Computed values

Calculations on Ga₂AlNAs₂ (space group Imm2) with DFT (PBE) yield an atomic volume of 18.7 Å3/atom.

Calculations on Y₃GaAlN₅ (space group Cm) with DFT (PBEsol) yield an atomic volume of 12.4 Å3/atom.

Calculations on rock-salt AlN with DFT-LDA yield an atomic volume of 8.1 Å3/atom. In experiments on AlN (P63mc), the volume is 10.43 Å³/atom (diffraction).

With DFT-LDA, we obtain for ordered Al₀.₅Ga₀.₅P (space group P-4m2) an atomic volume of 20.1 Å3/atom.

Calculations on NbN (space group I4₁md) with r2SCAN meta-GGA yield an atomic volume of 10.9 Å3/atom. In the lab, NbN (Fm-3m) shows a volume of 10.47 Å³/atom (diffraction).

With DFT (PBE), we obtain for Sb2InP3 (space group P-6m2) an atomic volume of 27.0 Å3/atom.

Calculations on MgCoO₂ (space group Pmn2₁) with PET-OMat-S (machine-learned potential) (remark: not the ground state) yield an atomic volume of 12.3 Å3/atom.

Calculations on LaB₆ (space group Pm-3m) with PET-OMAD-S (machine-learned potential) yield an atomic volume of 10.3 Å3/atom. In experiments on LaB6 (Pm-3m), the volume is 10.26 Å³/atom (diffraction).

Calculations on spinel CuCr₂Se₄ with PET-OMat-S (machine-learned potential) yield an atomic volume of 20.0 Å3/atom. When it is measured, the volume is 19.72 Å³/atom (293 K, diffraction).

With PBE+D3(BJ), we obtain for β-GaS (space group P6₃/mmc) an atomic volume of 21.6 Å3/atom. In the lab, it shows a volume of 21.57 Å³/atom (diffraction).

With PBE+D3, we obtain for Al₂AsPO₈ (space group I-4) an atomic volume of 15.2 Å3/atom.

With PET-OMAD-S (machine-learned potential), we obtain for PbSnSeTe (space group R3m) an atomic volume of 29.7 Å3/atom.

With SevenNet-l3i5 (machine-learned potential), we obtain for Pt₂Pd₃ (space group Immm) an atomic volume of 15.5 Å3/atom.

With MACE-MPA-0 (machine-learned potential), we obtain for NiCu₅ (space group Cmmm) an atomic volume of 11.8 Å3/atom.

With PET-MAD-S 1.6 (machine-learned potential), we obtain for NaCl-type CaTe an atomic volume of 32.6 Å3/atom. Experiment gives it a volume of 31.93 Å³/atom (diffraction).

Calculations on Co₄HfZrSi₃Ge (space group Amm2) with DFT (PBE) yield an atomic volume of 13.7 Å3/atom.

Calculations on BAlSb₂ (space group R3m) with MACE-MPA-0 (machine-learned potential) yield an atomic volume of 23.9 Å3/atom.

Calculations on Nb2ZrSnO8 (space group I-42m) with DFT (PBEsol) yield an atomic volume of 10.8 Å3/atom.

With DFT (PBEsol), we obtain for 15R-ZnS an atomic volume of 19.2 Å3/atom. In experiments on it, the volume is 19.85 Å³/atom (15-layer polytype, diffraction).

With DFT (PBEsol), we obtain for Mg₃Tm (space group Pm-3m) an atomic volume of 25.4 Å3/atom.

With r2SCAN meta-GGA, we obtain for Ta2Nb4CN2 (space group C2) an atomic volume of 13.6 Å3/atom.

With SevenNet-0 (machine-learned potential), we obtain for Hf₂Zr₂TaNbN₆ (space group C2) an atomic volume of 11.7 Å3/atom.

With DFT (PBEsol), we obtain for Na₄Ag₃AuTe₂Se₂ (space group Fmm2) an atomic volume of 22.9 Å3/atom.

Calculations on ordered Cd₀.₂Zn₀.₈Se (space group I-4m2) with Stillinger-Weber (force field) yield an atomic volume of 23.7 Å3/atom.